Simulation summary

Hf2ZrSe5Te (Cm) by r2SCAN+D3(BJ) → lattice constant a 14.29 Å, lattice constant b 3.801 Å, lattice constant c 9.155 Å, density 6.768 g/cm³, mean distance to the nearest neighbour 2.684 Å, β of the conventional cell 106.7 °
Sc2In2N (R-3m) by DFT (LDA) (remark: doubtful: it includes the strain energy of another functional's geometry) → formation energy -1.24 eV per atom
AgTi2 (No. 139) by DFT-PBEsol → formation energy -0.08 eV per atom; vs experimental value: formation enthalpy -6.901 kJ/mol, or -0.02384 eV/atom (powder, direct synthesis calorimetry)
Fe7MnN2 (No. 139) by PET-OMat-S (machine-learned potential) (remark: not the ground state) → volume 10.7 Å³ per atom